We ran r²SCAN on double perovskite La<sub>2</sub>CoIrO<sub>6</sub> and found that its site magnetic moment (max.) is 2.61 μ_B, its modulus of the electron spin polarization P(E<sub>F</sub>) is 100 % and its ferromagnetic stabilization energy relative to the lowest competing magnetic order is 6 meV per magnetic atom.

When BaP<sub>8</sub> (P-1, No. 2) is calculated with strained cells' levels (r²SCAN, without spin-orbit coupling), the valence-band deformation potential is 0.8 eV.

When the (100) surface of Hf4N5 (I4/m) is calculated with r²SCAN, the specific surface energy is 1.7 J/m2.

We ran r²SCAN on the (100) face of Ag<sub>4</sub>CdIn (F-43m, No. 216) (remark: perhaps lowered by a distortion) and found that its specific surface energy is 0.7 J/m2.

We ran r²SCAN on CaZrN2 (R-3m) and found that its LTC in the direction of easiest heat flow at 300 K from the phonon Boltzmann equation at the r2SCAN level is 14.70 W/m-K.

When PrRuSi (Pnma, No. 62) is calculated with r²SCAN, the V/N is 19 Å3/atom. Experiment gives PrRuSi (P4/nmm) a volume of 20.15 Å³/atom (diffraction).

We ran G0W0 from r²SCAN (with r²SCAN's spin-orbit coupling added) on Ca4Nb2O9 (P-3c1) and found that its calculated minimum direct band gap (G0W0+SOC) is 6.27 eV and its calculated offset of the smallest direct gap above the band gap in G0W0 with SOC is 0.00 eV.

When Ga<sub>4</sub>GeO<sub>7</sub> (Pmn2<sub>1</sub>, No. 31) (temperature: 300, mass of: Ge, mass: 118.7) is calculated with Boltzmann equation in the hybrid HSE06, with Ge's mass set to 118.7, the proportion of lattice thermal conductivity due to interband phonon tunnelling at 300 K (Boltzmann transport, HSE06, modified mass for one element) is 9.50 %, the HSE06-BTE ratio of four-phonon to total scattering for heat-conducting modes at T = 300 K, with the mass of one atomic species altered is 25.4 %, the phonon mean free path at 50% cumulative lattice thermal conductivity at 300 K (BTE, HSE06, one element's mass changed) is 31.6 nm, the κ<sub>lat</sub>(300 K) along the a axis from the BTE with HSE06 force constants and mass substitution on one element is 2.70 W/m-K, the lattice thermal conductivity along the b axis at 300 K from the Boltzmann transport equation in HSE06 with the atomic mass of one element changed is 3.84 W/m-K and the c-axis κ<sub>L</sub> at 300 K (HSE06, phonon BTE, one element's mass modified) is 3.87 W/m-K.

When chalcopyrite BeSiSb<sub>2</sub> is calculated with HSEsol, the calculated minimum direct band gap is 1.26 eV, the calculated SOC-corrected band gap is 0.65 eV, the crystal density is 4.89 g/cc and the energy above the lowest-energy combination of other phases is 27 meV per atom.

We ran HSE06 on AgPS (Pnma, No. 62) and found that its calculated minimum direct band gap is 1.07 eV.

We ran r²SCAN, harmonic on Hf<sub>3</sub>SiC (Cmcm, No. 63) (element: C) and found that its r2SCAN-calculated lowest optical vibrational frequency at Γ (minus sign for imaginary modes) is 96 cm-1, its largest vibrational wavenumber at the Brillouin-zone centre (r2SCAN, LO shift omitted) is 634 cm-1, its lowest cell-doubling phonon frequency (r2SCAN, negative if imaginary) is 57 cm-1, its phonon ω<sub>min</sub> (r2SCAN, negative if imaginary, else 0) is 0 cm-1, its highest lattice vibrational frequency from the r2SCAN meta-GGA is 636 cm-1 and its phonon DOS centroid (r2SCAN) is 249 cm-1.

We ran r²SCAN, at 300 K with vibrations on ZrO<sub>2</sub> (zirconia) (Pca2<sub>1</sub>, No. 29) and found that its vibrationally corrected r²SCAN volume at 300 K is 11.51 Å3/atom. When it is measured, the volume is 11.28 Å³/atom (diffraction).

When the (311) surface of C15 HfW2 (Fd-3m) is calculated with r²SCAN, the work function Φ is 4.0 eV.

When MgHfO3 (R3c) is calculated with r²SCAN, the heat of formation is -3.4 eV per atom.

When Zn<sub>2</sub>GeSiAs<sub>4</sub> (I-4, No. 82) is calculated with r²SCAN's bands fitted to HSE06's (with spin-orbit coupling), the input bandgap (HSE06+SOC) is 1.34 eV.

We ran HSE06 with spin-orbit coupling on (H3O)2TiF6 (P321) and found that its CBM spin splitting (HSE06) is 9 meV, its HSE06+SOC band gap is 7.08 eV, its spin splitting at the top of the valence band with the HSE06 hybrid functional is 0.000 meV, its HSE06 linear spin-splitting constant α<sub>VBM</sub> is 0.03 eV Å, its linear spin-splitting coefficient at the conduction band minimum (HSE06) is 0.04 eV Å and its E<sub>g</sub>^dir − E<sub>g</sub> (HSE06+SOC) is 0.02 eV.

When AlS (aluminum monosulfide) (P6<sub>3</sub>/mmc, No. 194) (temperature: 300, carriers: holes, doping: 19) is calculated with strained cells' stresses (r²SCAN+rVV10), the longitudinal (P-wave) modulus fed into AMSET is 63 GPa.

When Ag<sub>2</sub>CdSiO<sub>4</sub> (I-4, No. 82) is calculated with HSE06, the calculated bandgap is 1.2 eV.

When Cu2GeTe2Se (Cc) is calculated with HSE06, the calculated bandgap is 0.2 eV.

When lithium aluminum selenide (LiAlSe2) (I-42d) is calculated with r²SCAN, the TD-DFT optical penetration depth δ<sub>p</sub> at λ = 30.4 nm is 367.0 nm, the TD-DFT optical penetration depth δ<sub>p</sub> at λ = 58.4 nm is 32.7 nm, the TDDFT reflectance at 30.4 nm is 0.13 %, the TDDFT reflectance at 58.4 nm is 3.9 % and the optical penetration depth at 30.4 nm divided by that at 58.4 nm is 11.2.

When ordered Mg<sub>0.5</sub>Cd<sub>0.5</sub>Te (P-4m2, No. 115) is calculated with HSE06, the calculated bandgap is 2.3 eV.

When Ag<sub>2</sub>GeTeS<sub>2</sub> (Cc, No. 9) is calculated with r²SCAN+rVV10, the crystal density is 5.42 g/cc, the energy above the lowest-energy combination of other phases is 58 meV per atom and the E<sub>coh</sub> is 3.36 eV per atom.

We ran r²SCAN+rVV10 on the (0001) surface of Hf4CO (R-3m) and found that its work function Φ is 4.2 eV.

We ran HSE06 on Cu2ZrSe3 (C2/m) and found that its V/N is 21 Å3/atom.